Computed values

monoclinic SnGe₄ (tin germanide) in C2/m was studied in PBEsol, where its volume equals 25 Å³/atom.
Within PBE, tetragonal PbSrNb₂O₆ (lead strontium niobium oxide) in I-42m is found to have a volume of 13 Å³/atom.
Within r2SCAN, rhombohedral Li₄AuCuSb₂ (lithium gold copper antimonide) in R3m is found to have a volume of 17 Å³/atom.
tetragonal LaPd₂Sb₂ (lanthanum palladium antimonide) in P4/nmm was studied in PBEsol, where its volume equals 22 Å³/atom.
monoclinic Fe₂GaAs (iron gallium arsenide) in P2₁ was studied in LDA, where its volume equals 12 Å³/atom.
Within PBEsol, tetragonal RuNiSi₄ (ruthenium nickel silicide) in P4/mmm is found to have a volume of 14 Å³/atom.
orthorhombic CsCNS in Pnma was studied in r2SCAN, where its volume equals 27 Å³/atom. In experiments on it, the volume is 26.31 Å³/atom (diffraction).
SnGe in R-3m was studied in PBE, where its volume equals 30 Å³/atom.